First-principles data

Lu3O4Br (space group P4/mmm, #123) | optB86b-vdW | mean electron mass: 0.34 electron masses
InGaS2 (space group I4/mcm) | r2SCAN meta-GGA | lowest optical phonon at the zone centre (negative if imaginary): 46.99 cm⁻¹
GaAl3N4 (space group P3m1, #156), uniaxial [0001] strain of +0.75% | DFT (PBEsol) | energy relative to the unstrained cell: 0.555 meV/atom | uniaxial stress, positive in tension: 2.486 GPa
TlAlNAs (space group R3m, #160) | PET-OMat-S (machine-learned potential) (remark: without LO-TO splitting) | top optical phonon: 790 cm⁻¹
rhombohedral BaTiO3, (11-20) biaxial strain, ε = +1.6% | r2SCAN meta-GGA | volume: 13 Å³ per atom [experimental value: unstrained BaTiO3 (R3m): volume 12.83 Å³/atom (diffraction)]
Al2InP3 (space group P6322), -3.6% biaxial strain in the (10-10) plane, other dimensions held | r²SCAN+rVV10 | density of states within about 0.4 eV of the Fermi level: 0.234 states/eV per atom | energy relative to the unstrained cell: 38.17 meV/atom | mean in-plane stress, positive in tension: -10.51 GPa
Ba2SrO3 (space group Immm, #71), uniaxial [010] strain of +3% | HSE06 hybrid DFT | calculated band gap: 3.7 eV
ZrTiPt (space group P4/nmm, #129) | HSE06 hybrid DFT (remark: without LO-TO splitting) | top optical phonon: 300 cm⁻¹